With DFT-r2SCAN, we obtain for HfNi2Rh5 (space group I4/mmm, #139) a cell volume per atom of 13.7 Å³/atom.
Calculations on coronene (C24H12) (external pressure of 6 GPa) with r2SCAN+D3(BJ) yield a cell volume per atom of 7.7 Å³/atom. As measured, C24H12 (P21/c) at ambient pressure has a volume of 9.92 Å³/atom (diffraction).
Calculations on rock-salt InP (space group Fm-3m, #225) (under uniaxial strain of +0.8% in the [110] direction) with PET-OMAD-S (machine-learned potential) yield a cell volume per atom of 20.4 Å³/atom. Experiment gives unstrained InP (F-43m) a volume of 25.27 Å³/atom (diffraction).
Calculations on BaPb4Se5 (space group Immm, #71) with DFT-r2SCAN yield a cell volume per atom of 30.9 Å³/atom.